DFT results

When monoclinic ordered Li2SiSe0.5S2.5 in Cm is calculated with DFT-LDA, the theoretical electronic band gap is 2.7 eV. When the (001) facet of monoclinic Na2HgF4 in C2/m (15.3 Å film) is calculated with r2SCAN meta-GGA, the theoretical electronic band gap is 3.0 eV. When rhombohedral La2RhSe in R-3m is calculated with DFT (PBEsol), the theoretical electronic band gap is 0.0 eV. We ran r2SCAN meta-GGA on In3Te2 in R-3m and found that its theoretical electronic band gap is 0.0 eV. We ran HSE06 hybrid DFT on the (110) facet of cubic NbCoNiAl in F-43m (10.4 Å film) and found that its theoretical electronic band gap is 0.0 eV. When a 2D sheet of monoclinic Ta3WSe8 in Cm (1 layer) is calculated with HISS, the theoretical electronic band gap is 0.0 eV. When tetragonal Rh2NiAl3 in P4/mmm is calculated with DFT-LDA, the theoretical electronic band gap is 0.0 eV. When orthorhombic WMoIrAg in Pmma is calculated with PBEsol+DMFT, the theoretical electronic band gap is 0.0 eV. We ran r2SCAN meta-GGA on the (11-20) surface of NaBeP in P-6m2 (20.1 Å film) and found that its theoretical electronic band gap is 0.8 eV. We ran HSE06 hybrid DFT on the (10-10) facet of hexagonal RhZn2Al6 in P-62m (12.3 Å film) and found that its theoretical electronic band gap is 0.0 eV. When a (101)-oriented film of Mg2HfZn3 (about 12 Å thick ({310} on the underlying cubic axes), with Ca for the outermost Mg) is calculated with DFT (PBEsol), the theoretical electronic band gap is 0.0 eV. When the (101) facet of tetragonal MoPt3Cu2 in P4/mmm (8.0 Å film) is calculated with optB88-vdW, the theoretical electronic band gap is 0.0 eV. We ran GW (G₀W₀@HSE06) on a 2D sheet of hexagonal SbSeCl in P6_3mc (1 layer) and found that its theoretical electronic band gap is 2.8 eV. When a sheet of Sn5S2Se8 in C2/m (1 layer) is calculated with HSE06+D3, the theoretical electronic band gap is 1.6 eV. Experimentally, bulk SnS0.4Se1.6 (alloy, P-3m1) has a band gap of 1.41 eV (300 K, piezoreflectance). When monoclinic V3PtN in C2/m is calculated with r2SCAN meta-GGA, the theoretical electronic band gap is 0.0 eV. We ran r2SCAN+rVV10 on a 2D sheet of orthorhombic ordered GeSe0.5Te0.5 in Pmc2_1 (3 layers) (remark: doubtful: the cells may differ in a second way, such as a distortion that only some of them made, so their differences needn't come from the stated change) and found that its theoretical electronic band gap is 0.4 eV. When a (010)-oriented film of AgCo2NiF8 (about 10 Å thick (on the ordered crystal's own axes), with Cl for the outermost F) is calculated with HSE06 hybrid DFT, the theoretical electronic band gap is 0.0 eV. When epsilon-FeSi in P213 is calculated with r2SCAN meta-GGA, the theoretical electronic band gap is 0.3 eV. In experiments on it, the band gap is 0.06 eV (cubic, approximate, below 100 K; gap closes at higher temperature). When the (110) facet of cubic HfIrCuAl in F-43m (8.8 Å film) is calculated with HSE06 hybrid DFT, the theoretical electronic band gap is 0.0 eV. When the (110) surface of FePd2Cu in P4/mmm (5.8 Å film) is calculated with r2SCAN meta-GGA, the theoretical electronic band gap is 0.0 eV. When the (11-20) facet of rhombohedral ordered CdS0.4Se0.6 in R3m (8.5 Å film) is calculated with DFT (PBEsol), the theoretical electronic band gap is 1.5 eV. We ran HSE06 hybrid DFT on monoclinic BaAlNbO5 in C2/c and found that its theoretical electronic band gap is 4.6 eV. When tetragonal SrRh2Sn2 in P4/nmm is calculated with DFT-LDA, the theoretical electronic band gap is 0.0 eV. When the (100) facet of tetragonal ordered CdS0.2Se0.8 in I-4 (14.3 Å film) is calculated with HISS, the theoretical electronic band gap is 1.8 eV.